Computed values

formula	symmetry	method	V/N [Å³ per atom]	measured
KCN5O2	P2_1/c	GGA-PBEsol	14	volume 13.94 Å³/atom (200 K, diffraction)
TiMo5	Cmmm	r²SCAN	16	-